Simulation summary

When perovskite CuF₃K (space group I4/mcm) is calculated with DFT-HSE06, the site-resolved spin magnetic moment of Cu is 0.81 μB. Experimentally, it has an ordered moment of 0.54 μB (tetragonal D4h^18, for Cu, 4.2 K).
We ran PBE+D3 on CaCuO₇P₂ (space group P2₁/c) and found that its site-resolved spin magnetic moment of Cu is 0.64 μB.
We ran revPBE on Al₂CuO₄ (space group Fd3̄m) and found that its site-resolved spin magnetic moment of Cu is 0.62 μB.
We ran revPBE on orthorhombic CuGeO₃ (remark: it relaxed far from the starting structure) and found that its site-resolved spin magnetic moment of Cu is 0.56 μB.
We ran r²SCAN+U+rVV10 on tolbachite (Cl₂Cu) and found that its site-resolved spin magnetic moment of Cu is 0.58 μB. As measured, it has an ordered moment of 0.5 μB (for Cu, at 2 K, by neutron diffraction, on a powder).
When Ba₂Cu₄O₈Y (space group Cmmm) is calculated with r²SCAN+D4, the site-resolved spin magnetic moment of Cu is 0.47 μB.
When dolerophanite (Cu₂O₅S) is calculated with revTPSS, the site-resolved spin magnetic moment of Cu is 0.58 μB. As measured, it has an ordered moment of 0.86 μB (monoclinic dolerophanite, for Cu, 1.5 K, neutron powder diffraction).
When BiClCu₃O₈Se₂ francisite is calculated with HSE06+D3, the site-resolved spin magnetic moment of Cu is 0.75 μB.
We ran DFT-PBE on CdCuO₆Se₂ (space group P2₁/c) and found that its site-resolved spin magnetic moment of Cu is 0.59 μB.
We ran PBE+D3 on Ba₂CuO₆Te (space group C2/m) and found that its site-resolved spin magnetic moment of Cu is 0.54 μB.
We ran HSEsol on B₂BaCuO₅ (space group C2) and found that its site-resolved spin magnetic moment of Cu is 0.74 μB.
We ran B3LYP on Tl-2212 (Ba₂CaCu₂O₈Tl₂) and found that its site-resolved spin magnetic moment of Cu is 0.60 μB.
We ran r²SCANh on inverse spinel CuFe₂O₄ (space group Imma) and found that its site-resolved spin magnetic moment of Cu is 0.69 μB and its site-resolved spin magnetic moment of Fe is 3.93 μB.
When monoclinic CuO (space group C2/c) is calculated with HSE06+D3, the site-resolved spin magnetic moment of Cu is 0.70 μB. As measured, it has an ordered moment of 0.68 μB (monoclinic tenorite, AF1 collinear AFM phase, for Cu, neutron diffraction).
We ran revPBE on Ba2YCu3O7 (space group Pmmm) and found that its site-resolved spin magnetic moment of Cu is 0.00 μB.
We ran PBE+D3 on blue vitriol (CuSO₄·5H₂O) and found that its site-resolved spin magnetic moment of Cu is 0.69 μB.
We ran DFT (LDA) on chalcocyanite (CuO₄S) and found that its site-resolved spin magnetic moment of Cu is 0.51 μB. Experimentally, it has an ordered moment of 0.8 μB (CuO4S type, for Cu, neutron diffraction).
When Ba₂Cl₂Cu₃O₄ (space group I4/mmm) is calculated with HSEsol, the site-resolved spin magnetic moment of Cu is 0.71 μB. In the lab, Ba2Cl2Cu3O4 (I4/mmm) shows an ordered moment of 0.58 μB (for Cu, 5 K, neutron powder diffraction).
When BaNd2CuO5 (space group P4/mbm) is calculated with DFT-HSE06 (remark: 4f moments left out), the site-resolved spin magnetic moment of Cu is 0.69 μB.
We ran RPBE on Cl₄Cs₂Cu (space group Pnma) and found that its site-resolved spin magnetic moment of Cu is 0.53 μB.
When CuV2S4 (space group Fd-3m) is calculated with DFT (LDA), the site-resolved spin magnetic moment of Cu is 0.00 μB and the site-resolved spin magnetic moment of V is 0.31 μB.
We ran DFT-HSE06 on Sr2CuO2Br2 (space group I4/mmm) and found that its site-resolved spin magnetic moment of Cu is 0.67 μB.
We ran HSEsol on dioptase (CuSiO₃·H₂O) and found that its site-resolved spin magnetic moment of Cu is 0.77 μB.
When Sr2CuO2Cl2 (space group I4/mmm) is calculated with PBE0, the site-resolved spin magnetic moment of Cu is 0.68 μB. Experimentally, it has an ordered moment of 0.34 μB (for Cu, at a low temperature, by neutron scattering).
We ran optB86b-vdW on CuHgO₆Se₂ (space group P2₁/c) and found that its site-resolved spin magnetic moment of Cu is 0.58 μB.
We ran PBE+D3 on BaCuO₅Y₂ (space group Pnma) and found that its site-resolved spin magnetic moment of Cu is 0.55 μB. Experimentally, it has an ordered moment of 0.55 μB (orthorhombic Pnma, for Cu, neutron diffraction).